The (100) surface of FeTiB₂ in Pmn2₁ (9.1 Å thin film) was studied in r²SCAN (remark: not the ground state; doubtful), where its vacuum work function equals 4.15 eV.
Within PBEsol, the (11-20) surface of layered lithium cobalt oxide in R-3m (7.1 Å thin film) is found to have a vacuum work function of 4.40 eV. Experiment gives LiCoO2 (R-3m) a work function of 4.36 eV (p-type).
Within vdW-DF-cx, the (101) surface of khatyrkite (CuAl₂) (7.5 Å thin film) is found to have a vacuum work function of 4.36 eV.
Within r2SCAN+rVV10, a 2D sheet of carbon (C) in R-3m (1-layer) is found to have a vacuum work function of 4.31 eV. As measured, C (graphene monolayer, P63/mmc) has a work function of 4.63 eV (monolayer, ultraviolet photoelectron spectroscopy).
A thin (11-20)-oriented layer of NiPdCo (roughly 8 Å in thickness, outermost Pd sites occupied by Fe) was studied in PW91, where its vacuum work function equals 3.78 eV.
Within PBE+D3(BJ), the (010) surface of B5N2P3 in Imm2 (7.4 Å film) is found to have a vacuum work function of 5.54 eV.
Within vdW-DF-C09, the (110) surface of Al₂AgCo in P4/mmm (6.1 Å thin film) (remark: doubtful) is found to have a vacuum work function of 4.65 eV.
Within PBEsol, a thin (010)-oriented layer of ReW (≈9-Å-thick layer, film plane {110} in the underlying cubic frame) is found to have a vacuum work function of 5.23 eV.